{"formula": "tetragonal RbKTa₂O₆", "sg": "P4/mmm, no. 123", "xc": "r²SCAN", "V/N [Å^3/atom]": 13.0}
{"formula": "orthorhombic Rb₂ZnS₂", "sg": "Ibam, no. 72", "xc": "r²SCAN+rVV10", "V/N [Å^3/atom]": 28.2}
{"formula": "triclinic Nb₂Se₃Cl₄", "sg": "P1, no. 1", "xc": "r²SCAN+rVV10", "V/N [Å^3/atom]": 25.2}
{"formula": "orthorhombic BeB₂ (beryllium diboride)", "sg": "Cmcm, no. 63", "xc": "r²SCAN", "V/N [Å^3/atom]": 7.7}
{"formula": "orthorhombic Cs₄AgSnBi₂", "sg": "Pma2, no. 28", "xc": "r²SCAN+rVV10", "V/N [Å^3/atom]": 44.2}
{"formula": "monoclinic Na₃Ca₂SbO₆", "sg": "C2/m, no. 12", "xc": "r²SCAN", "V/N [Å^3/atom]": 13.0}
{"formula": "cubic LiPtCuSi", "sg": "F4̄3m, no. 216", "xc": "r²SCAN", "V/N [Å^3/atom]": 12.8}
{"formula": "cubic Rb₂PdF₆", "sg": "Fm3̄m, no. 225", "observed": "volume 17.48 Å³/atom (diffraction)", "xc": "r²SCAN", "V/N [Å^3/atom]": 17.3}